DFT results

tetragonal Y2ScInN4 (#99) | DFT-PBEsol | ΔEf: -1.38 eV/atom
TaNbMo6 (P4/mmm) | DFT (LDA) | DOS within ~0.2 eV of EF: 0.485 states/eV per atom
delafossite ScCuO2 (#166), +1% isotropic strain within the (11-20) plane | DFT-HSE06 | theoretical energy gap: 3.62 eV; vs experiment: unstrained ScCuO2 (3-layer polytype, R-3m): optical gap 3.88 eV (powder, UV-vis absorption spectra)
chalcopyrite ZnGeAs2 (I-42d), +3.6% biaxial strain in the (110) plane | DFT-r2SCAN | length of lattice vector a: 5.731 Å | length of lattice vector c: 11.60 Å | density ρ: 5.024 g/cm3 | mean NN distance: 2.468 Å | shortest Ge–X distance (X in the first shell): 2.467 Å | first-shell Ge bond distance (max.): 2.507 Å; vs experiment: unstrained ZnGeAs2 (I-42d): density 5.26 g/cm³ (298 K, pycnometry); unstrained ZnGeAs2 (chalcopyrite, I-42d): a = 5.67 Å (X-ray diffraction)
rhombohedral VRuCoSi3 (#160), -1% isotropic strain within the (0001) plane | DFT-r2SCAN | length of lattice vector a: 3.788 Å | length of lattice vector c: 19.99 Å | density ρ: 5.920 g/cm3 | mean NN distance: 2.315 Å | shortest Si–X distance (X in the first shell): 2.248 Å | first-shell Si bond distance (max.): 2.737 Å
triclinic AsSe2S3F (#1) | DFT (LDA) (remark: doubtful: it includes the strain energy of another functional's geometry) | AsS5F–AsSe5F mixing energy (P1 endmembers as reference): 12.96 meV per atom
rhombohedral HfTaTi3Ir (#160) | DFT-r2SCAN | density ρ: 11.13 g/cm3 | mean NN distance: 2.720 Å | average distance d_avg from Ta to the 16 nearest atoms: 3.129 Å | average distance d_avg from Hf to the 16 nearest atoms: 3.130 Å
orthorhombic In2SbPS6 (#31) | DFT-r2SCAN | lowest zone-center optical phonon frequency (negative if imaginary): -156.9 cm⁻¹
tetragonal TiCoAgCu (#99), at 2 gigapascals | DFT-r2SCAN | DOS within ~0.2 eV of EF: 0.853 states/eV per atom | average band velocity magnitude at EF: 2.420 10⁵ m/s | ħω_p (directional average): 3.773 eV | in-plane Drude plasma frequency: 3.942 eV | Drude plasma frequency for light polarized along c: 3.412 eV | ρ × λ (directional average): 10.91 10⁻¹⁶ Ω m²
monoclinic Ga2BAlN3P (#6) | RPA@r²SCAN | ΔEf: -0.73 eV/atom
hexagonal Ti4C2GeZn (#187) | WC (remark: doubtful: it includes the strain energy of another functional's geometry) | ΔEf: -0.76 eV/atom
BeSe (P42/mnm) | DFT (LDA) | static dielectric constant κ: 7.4
orthorhombic Cs3Au2Br (#71), at 2 gigapascals | DFT-HSE06 | theoretical minimum vertical band gap: 3.087 eV
tetragonal SrRhGa (#129) | DFT-HSE06 | lowest zone-center optical phonon frequency (negative if imaginary): 91.76 cm⁻¹
cubic CsNbF3 (#221) | DFT-HSE06 | atomic volume: 16.7 A^3/atom
tetragonal Pt5Li (#123) | DFT-PBEsol | elastic stiffness constant C33: 125.0 GPa | elastic stiffness constant C44: 76.02 GPa | ν_VRH: 0.308 | polycrystalline longitudinal elastic wave velocity vl: 3.477 km/s | isotropic aggregate VS: 1.831 km/s | Debye characteristic temperature from elastic data: 250.0 K
trigonal BaSbAsO6 (#149) | AFQMC | atomisation energy per atom: 4.694 eV/atom
Al2BP2As (I-4m2), +1% uniaxial strain along [100] | PET-OMat-S (machine-learned potential) | orientation-averaged phonon thermal conductivity at 300 K: 23.88 W/(m·K) | lattice thermal conductivity perpendicular to the c axis at 300 K: 27.97 W/(m·K) | isotopically pure lattice thermal conductivity κ_pure at 300 K, averaged over x, y and z: 23.99 W/(m·K)
TaFeIrAl (F-43m) | DFT (LDA) | DOS within ~0.2 eV of EF: 0.480 states/eV per atom | average band velocity magnitude at EF: 2.917 10⁵ m/s | spin polarization near the Fermi level: 84.54 % | maximum spin magnetic moment on a single atom: 0.948 μB
ZrHfGeS6 (P3m1) | MVS | hole conductivity effective mass (directional harmonic mean): 0.777 m_0
K2ScInO4 (P2/m) | DFT (LDA) | ΔEf: -2.46 eV/atom
cubic TaNi2Sn (#225) | rSCAN (remark: doubtful: it includes the strain energy of another functional's geometry) | ΔEf: -0.17 eV/atom
monoclinic HfZrGe2O8 (#8) | HSE03 | theoretical minimum vertical band gap: 5.568 eV | hole conductivity effective mass (directional harmonic mean): 3.392 m_0 | G_VRH: 66.84 GPa | Young's modulus (Voigt–Reuss–Hill average): 180.0 GPa | ν_VRH: 0.347 | polycrystalline longitudinal elastic wave velocity vl: 6.797 km/s
monoclinic Zr3Rh6Fe2Co (#12) | BEEF-vdW (remark: not the ground state; doubtful) | ΔEf: -0.51 eV/atom
cubic Ni3SnN (#221), -3% isotropic strain within the (111) plane | DFT-r2SCAN | length of lattice vector a: 3.854 Å | density ρ: 8.992 g/cm3 | mean NN distance: 2.072 Å | shortest N–X distance (X in the first shell): 1.927 Å | first-shell N bond distance (max.): 1.927 Å | lattice strain perpendicular to the (111) planes: 4.786 %
rhombohedral BaSnO3 (#148) | r²SCAN+D3(BJ)-ATM | theoretical minimum vertical band gap: 3.867 eV; vs experiment: BaSnO3 (cubic perovskite, Pm-3m): smallest direct gap 3.5 eV (approximate)
rhombohedral MgZn3Ge2O8 (#166) | rigid-ion Morse (force field) | G_VRH: 89.72 GPa | Young's modulus (Voigt–Reuss–Hill average): 230.8 GPa | highest zone-center phonon frequency of the computed cell: 886.4 cm⁻¹ | Mg2GeO4–Zn2GeO4 mixing energy (Fd-3m endmembers as reference): 0.863 meV per atom | ν_VRH: 0.286 | polycrystalline longitudinal elastic wave velocity vl: 7.199 km/s
trigonal Cs6OSe2 (#164), keeping the Cs6OPo2 lattice | r²SCAN+D3(BJ) (remark: without LO-TO splitting) | highest optical phonon frequency at Γ: 215 cm⁻¹
monoclinic ordered Sn0.5Si0.5C (#8) | DFT-HSE06 | SiC–SnC mixing energy (Imm2 endmembers as reference): 83.21 meV per atom
orthorhombic RbAgH2I4 (#23) | HISS (remark: without LO-TO splitting) | highest optical phonon frequency at Γ: 668 cm⁻¹
tetragonal CuIn2AsSe2 (#119), +3% isotropic strain within the (001) plane | BEEF-vdW | atomic volume: 28.1 A^3/atom
tetragonal CaPt3P (#107) | DFT-HSE06 | atomic volume: 17.4 A^3/atom